How well do first-principles methods describe Ruddlesden–Popper NaNdTiO4 (P4/nmm)?

Lattice constant a
- calculated, PBEsol: 3.712 Å
- lab: 3.76 Å (tetragonal, X-ray diffraction)
- lab: 3.755 Å (single crystal, single-crystal X-ray diffraction)

Lattice constant c
- calculated, PBEsol: 12.88 Å
- lab: 12.848 Å
- lab: 12.79 Å (tetragonal, X-ray diffraction)